Crystal; Symmetry; Case; Functional; Remark; Result; observed
strontium zirconium ruthenium oxide Sr3ZrRuO7; I4mm; -; SevenNet-0 (machine-learned potential); -; "elastic constant C44 49.99 GPa; Poisson's ratio (Hill average) 0.296; longitudinal speed of sound in a polycrystal 6.159 km/s; transverse speed of sound in a polycrystal 3.313 km/s; elastic Debye temperature 450.2 K"; -
GePtRuSi; P2_1; (010) plane strained biaxially by -2.25%; PBE; -; "lattice constant a 4.756 Å; lattice constant b 4.984 Å; lattice constant c 4.782 Å; density 11.63 g/cm³; mean distance to the nearest neighbour 2.508 Å; shortest distance from Pt to its first shell of neighbours 2.494 Å"; -
lithium bismuth hydride Li4BiH4; I4/m; -; PET-OMat-S (machine-learned potential); "doubtful: it relaxed to a cell whose proportions differ from the given one's by over 8%; without LO-TO splitting"; top optical phonon 1213 cm-1; -
titanium niobium oxide TiNbO4; I-4m2; -; LDA; -; "density of states within about 0.2 eV of the Fermi level 0.683 states/eV per atom; largest spin moment on one atom 0.000 μB"; -
manganese iron platinum boride MnFe2PtB2; Cmm2; -; PBEsol; -; net moment 0.86 μB/atom; -
lanthanum lutetium oxide LaLuO3; P3m1; ε_[0001] = -1.6%, uniaxial; PBE+D3(BJ); -; "energy relative to the unstrained cell 1.340 meV/atom; uniaxial stress, positive in tension -1.759 GPa"; -
cesium bismuth oxide CsBiO2; C2/c; -; MACE-MPA-0 (machine-learned potential); without LO-TO splitting; top optical phonon 515 cm-1; -
TaSbV2O10; Pm; -; HSE06; -; calculated band gap 2.84 eV; -
manganese ruthenium palladium nitride Mn6RuPdN2; P4/mmm; (001) plane strained biaxially by -0.75%; PBE; doubtful; net moment 1.17 μB/atom; -
grattarolaite (Fe3O7P); -; (0001) plane strained biaxially by +1.2%; PBE; "not the ground state; doubtful"; hole mass (harmonic mean over directions) 2.471 m_e; -
CoNi4Si10; Immm; -; PBEsol; doubtful: it includes the strain energy of another functional's geometry; energy of formation -0.49 eV/atom; -
Mg2PbSe2S; Cmc21; -; MS2; -; mean electron mass 0.96 m_e; -
hafnium tungsten oxide HfWO5; Pmc2_1; fixed TiWO5 cell; PBEsol; -; "mean distance to the nearest neighbour 1.841 Å; mean distance from the Hf site to its 4 nearest neighbours 1.949 Å"; -
Nb2Si3C5; P3m1; -; LDA; -; density of states within about 0.2 eV of the Fermi level 0.404 states/eV per atom; -
gallium aluminum antimonide Ga4AlSb5; I-4; -; PET-MAD-S 1.6+D3(BJ) (machine-learned potential); -; volume 28.6 Å³/atom; -
GeHf2O8Zr; Cm; -; HSE06; -; calculated band gap 4.06 eV; -
copper tin oxide Cu2SnO4; Fd-3m; -; r2SCAN; -; net moment 0.29 μB/atom; -
cubic SrHfO3; Pm-3m; +0.8% uniaxial strain along [110]; PBE; -; calculated smallest direct gap 4.006 eV; SrHfO3 (Pnma): band gap = 6.1 eV (film, spectroscopic ellipsometry)
cubic perovskite O3PbSn; -; -; PBE+U; -; mean electron mass 0.23 m_e; -
AuO2P; R-3m; -; r2SCAN; doubtful: it includes the strain energy of another functional's geometry; energy of formation -0.21 eV/atom; -
Pt; Fm-3m; -; PBEsol; -; volume 15.0 Å³/atom; volume = 15.08 Å³/atom (diffraction)
gadolinium ruthenium manganese oxide Gd2RuMnO6; Fm-3m; -; TPSS; doubtful; "density of states within about 0.2 eV of the Fermi level 0.360 states/eV per atom; spin polarisation near the Fermi level -59.15 %"; -
F2Na5Sb; P4/mmm; at 12 GPa; PBE+D3(BJ); -; volume 15.9 Å³/atom; -
barium calcium hafnium oxide BaCaHf2O6; P4/mmm; -; optB88-vdW; -; calculated smallest direct gap 3.995 eV; -